{"formula": "MnBiAs2", "sg": "Fd-3m", "xc": "r²SCAN", "V/N [Å³/atom]": 22}
{"formula": "magnesium scandium sulfide thiospinel", "xc": "r²SCAN", "V/N [Å³/atom]": 22, "experiment": "volume = 21.43 Å³/atom (diffraction)"}